First-principles data

According to HSE06, a (010) slab of Ag5BiTe6 (silver bismuth telluride) in #12 (12.4 Å film) has a density of states within about 0.2 eV of the Fermi level of 0.531 states/eV per atom.
According to r2SCAN, HgZn5Se6 (mercury zinc selenide) in #1 has a lattice constant a of 4.044 Å, a lattice constant b of 6.668 Å and a lattice constant c of 10.77 Å.
According to r²SCAN+D3(BJ), Pt3SnSeS7 in #8 has an energy of formation of -0.5 eV per atom.
According to HSE06, the (100) ordered InP0.6Sb0.4 surface in #5 (14.5 Å film) has a calculated band gap of 1.4 eV.
At the PBEsol level, a neutral Pb-site vacancy (next to 1 S, 2 Se and 3 Te) in ordered PbS0.25Se0.25Te0.5 in #10 (32-atom cell, from the pure elements) shows a defect formation energy of 2.2 eV.
At the HSE06 level, the (100) surface of BeGeN2 in Pna21 (12.9 Å film) shows a calculated smallest direct gap of 2.761 eV. Experiment gives bulk BeGeN2 (Pmc21) a band gap of 4.9 eV (powder, diffuse reflectance).
According to HSE06+D3, a freestanding sheet of ordered W0.25Mo0.75SeTe in #8 (1 layer) (remark: doubtful) has an ionization potential of 5.9 eV.
At the optB88-vdW level, a neutral Ag-on-Cs antisite in Cs2LuAgCl6 in Fm-3m (40-atom cell, from the pure elements) (remark: doubtful: it includes the strain energy of another functional's geometry) shows a defect formation energy of 5.1 eV.